Simulation summary

K4Hf3Se14 (space group C2/c, No. 15)
functional: r2SCAN+rVV10
heat of formation: -1.15 eV atom⁻¹

K2H (space group P-3m1, No. 164)
functional: r2SCAN+rVV10
heat of formation: -0.13 eV atom⁻¹

BeGa2O4 (space group Fd-3m, No. 227)
functional: r2SCAN meta-GGA
heat of formation: -2.24 eV atom⁻¹

Li2Ge2VB3O12 (space group I-4, No. 82)
functional: r2SCAN meta-GGA
heat of formation: -2.32 eV atom⁻¹

NbCoB (space group Pnma, No. 62)
functional: r2SCAN meta-GGA
heat of formation: -0.52 eV atom⁻¹

LiCN (space group Pmmn, No. 59)
functional: r2SCAN meta-GGA
heat of formation: -0.28 eV atom⁻¹
experiment: LiCN (Pnma): formation enthalpy -121 kJ/mol

CsAgS (space group Cmcm, No. 63)
functional: r2SCAN+rVV10
heat of formation: -0.81 eV atom⁻¹

KSi2N3 (space group Cmc21)
functional: HSE06 hybrid DFT
heat of formation: -0.98 eV atom⁻¹

MoO2Cl2·H2O (space group Pmn21, No. 31)
functional: r2SCAN+rVV10
heat of formation: -1.45 eV atom⁻¹
experiment: MoO2Cl2(H2O) (phase not stated): formation enthalpy -245.4 kcal/mol (298 K)

MgIn3 (space group I4/mmm)
functional: r2SCAN meta-GGA
heat of formation: -0.07 eV atom⁻¹

PbSb2O6-type SrSb2O6 (space group P-31m)
functional: HSE06 hybrid DFT
heat of formation: -1.93 eV atom⁻¹

SiO2 (space group Pna21, No. 33)
functional: r2SCAN meta-GGA
heat of formation: -3.00 eV atom⁻¹
experiment: SiO2 (P3221): formation enthalpy -910.6 kJ/mol, or -3.146 eV/atom (298.15 K, CODATA key value)

Cs6AgSn8 (space group R-3, No. 148)
functional: r2SCAN+rVV10
heat of formation: -0.31 eV atom⁻¹

PbO (space group Ibam, No. 72)
functional: r2SCAN+rVV10
heat of formation: -1.26 eV atom⁻¹
experiment: PbO (red, P4/nmm): formation enthalpy -52.4 kcal/mol (298 K)

Zr4PdZn (space group I422, No. 97)
functional: r2SCAN meta-GGA
heat of formation: -0.33 eV atom⁻¹

TcNiIr (space group Cmcm)
functional: r2SCAN meta-GGA
heat of formation: -0.11 eV atom⁻¹